DFT results

hybrid DFT (HSE06) predicts that ZrPbO3 [Amm2] has a theoretical E_g^dir of 3.98 eV. r2SCAN with the coupling to phonons gives GaPr4Se3 [Pm-3m] a Sommerfeld constant from r2SCAN with any spin-orbit coupling correction included of 5.00 mJ/(mol K²). DFT (r2SCAN) predicts that GaHgSbTe [R3m] has a λ (r2SCAN, 0.05 holes/atom) of 0.184, an Allen–Dynes log-average phonon frequency (0.05 holes/atom, r2SCAN) of 8.0 meV, a T_c (anisotropic, r2SCAN, 0.05 holes/atom) of 0.0 K and a superconducting T_c at 0.05 holes/atom (r2SCAN) of 0.0 K. DFT (r2SCAN) gives Bi3NdO4Cl4 [Pmm2] (remark: 4f levels left out) a theoretical E_g^dir of 3.13 eV. In experiments on CuS (P63/mmc), the volume is 17.01 Å³/atom (diffraction). DFT (r2SCAN) predicts that CuS [R-3m] (no spin) has a mean atomic volume of 17 Å³ per atom. DFT (r2SCAN) gives TiMnCa2O6 [P21/c] a compression modulus of 197 GPa. hybrid DFT (HSE06) predicts that MgAl2SiN4 [Pmn21] (temperature: 300) has a κ_L,c (300 K, BTE, HSE06) of 105.66 W m⁻¹ K⁻¹. strained cells' stresses (r2SCAN+rVV10) gives Bi2SeS2 [Pnma] (temperature: 600, bands: hse06, carriers: electrons, doping: 19) a longitudinal modulus used as AMSET input of 52 GPa. DFT (r2SCAN) gives Sr2Ti3O8 [C2/m] a formation energy from the elements of -3.4 eV per atom. r2SCAN+rVV10 predicts that the (10-12) surface of BaMg2Sb2 [P-3m1] has a γ_surf of 0.7 J/m². hybrid DFT (HSE06) predicts that RhLaTeO6 [P312] has a theoretical E_g^dir of 4.15 eV. DFT (r2SCAN) gives Rh3Y [P63/mmc] a mean atomic volume of 17 Å³ per atom. G0W0@r2SCAN (with r2SCAN's spin-orbit coupling added) gives Ta4InBi3O16 [P1] a theoretical G0W0+SOC direct band gap of 4.31 eV and a theoretical energy of the minimum direct gap above E_g in G₀W₀ with SO coupling of 0.04 eV. rev-vdW-DF2 gives SrO3 [Aea2] a volumetric mass density of 3.93 g/cm³ and an energy above the lowest-energy combination of other phases of 48 meV per atom. DFT (r2SCAN) predicts that W3Nb5Na3K5O24 [P1] has a current spin polarization P (majority minus minority) of 3 %, a smallest principal plasma frequency of 3.34 eV, a maximum directional plasma frequency ω_p,max of 3.47 eV, a ρλ figure of merit of 26.0 10⁻¹⁶ Ω m², a resistivity–mean free path product along the most favorable axis of 24.4 10⁻¹⁶ Ω m² and a ρλ along the worst axis of 26.9 10⁻¹⁶ Ω m². DFT (r2SCAN) gives ZrCuSiAs-type MnLaAsO a total magnetic moment per atom of 0.0 Bohr magnetons per atom. linear response in r2SCAN predicts that β-SrSi2 [I41/amd] has a r2SCAN electron-phonon coupling constant λ including any spin-orbit correction of 0.39. Boltzmann equation in PET-MAD, on a structure that the potential relaxed and DFT didn't predicts that IrP3O9 [P-1] (temperature: 300) has a wave-like tunneling fraction of κ_L at room temperature from the Boltzmann transport equation with a machine learning potential of 8.38 %, a fractional four-phonon scattering rate Γ_4/Γ_tot of heat-carrying phonons at room temperature from the Boltzmann transport equation (BTE) using an ML interatomic potential of 22.5 %, a κ-weighted median phonon MFP (MLIP, BTE, 300 K) of 22.5 nm, a κ_ph(300 K) along a from Boltzmann transport with a machine-learned force field of 3.97 W m⁻¹ K⁻¹, a MLIP-based phonon thermal conductivity in the b direction at room temperature from Boltzmann transport theory of 3.37 W m⁻¹ K⁻¹ and a c-axis lattice thermal conductivity at room temperature from the Boltzmann transport equation with a machine-learned potential of 4.17 W m⁻¹ K⁻¹. DFT (r2SCAN) gives Rh3Ru2FeTiMgB2 [P2/m] a shear modulus G of 110 GPa and a modulus of elasticity in tension of 283 GPa. Boltzmann equation in r2SCAN gives SrAu2S2 [I41/amd] a relative coherence contribution to the lattice thermal conductivity at room temperature (BTE, r2SCAN) of 7.72 %, a κ_ph anisotropy (most conductive over least conductive direction) at room temperature in r2SCAN of 1.4, a r2SCAN phonon thermal conductivity κ_ph in the direction of poorest heat conduction at room temperature of 1.37 W m⁻¹ K⁻¹, a mean relative phonon linewidth at room temperature (r2SCAN) of 2.7 % and an average κ_L at room temperature (BTE, r2SCAN) of 1.73 W m⁻¹ K⁻¹. DFT (r2SCAN) predicts that SnPd2BaAs [P21/m] has a ρ(300 K) of 37 μΩ·cm. hybrid DFT (HSE06) predicts that InZnON [Pmc21] has a theoretical band-gap energy of 1.1 eV. DFT (r2SCAN) gives Pd2Pr3Ge3 [Cmcm] a ⟨ε_2^inter⟩ (λ = 800–2500 nm) of 29.6, a ⟨σ_abs⟩/V over the 700–1350 nm band for a small sphere in H₂O of 6.7 μm² per μm³ and a ⟨σ_abs⟩/V over the 400–700 nm band for a small sphere in H₂O of 15.5 μm² per μm³. DFT (r2SCAN) predicts that AlPd2Ca [P63/mmc] has a total magnetic moment per atom of 0.0 Bohr magnetons per atom. DFT (r2SCAN) predicts that In7Y [Fm-3m] has a volumetric mass density of 7.20 g/cm³, an energy above the lowest-energy combination of other phases of 42 meV per atom and a DOS at E_F of 0.45 per eV per atom. r2SCAN+rVV10 gives ordered Cd0.5Zn0.5Te [I-42d] a total magnetic moment per atom of 0.0 Bohr magnetons per atom. DFT (r2SCAN) gives Ni6SiAs [Cmcm] a formation energy from the elements of -0.3 eV per atom. Boltzmann equation in r2SCAN+rVV10 gives CaAs2P [P-1] (remark: without scattering by electrons) a max/min LTC anisotropy at room temperature (DFT-r2SCAN + BTE) of 1.80, a lowest directional κ_L at room temperature (r2SCAN, phonon BTE) of 2.62 W m⁻¹ K⁻¹ and an average lattice thermal conductivity at room temperature (r2SCAN+rVV10) of 3.52 W m⁻¹ K⁻¹. In experiments on Bi2MgO6 (trirutile, P42/mnm), the band gap is 1.66 eV (powder, UV-Vis diffuse reflectance). hybrid DFT (HSE06) predicts that Bi2MgO6 [P-31m] has a theoretical band-gap energy of 2.1 eV. DFT (r2SCAN) predicts that Dy5As4S [I4/m] has a shear modulus G of 61 GPa and a modulus of elasticity in tension of 149 GPa. r2SCAN+rVV10 predicts that Rh6ScP4 [P-6] has a plasma frequency anisotropy ω_p,mid/ω_p,max along the principal axes of 0.54, a solar absorptance α_s (flat surface) of 49 %, a visible light transmission (VLT) at 10 nm film thickness of 21 %, a −ε′/ε″ (633 nm) of 0.00, a R(633 nm) of 48 % and a polarization contrast in reflectance at 633 nm of 6 points. r2SCAN+rVV10 predicts that Ba2Ge2Te5 [Pna21] has a total magnetic moment per atom of 0.0 Bohr magnetons per atom.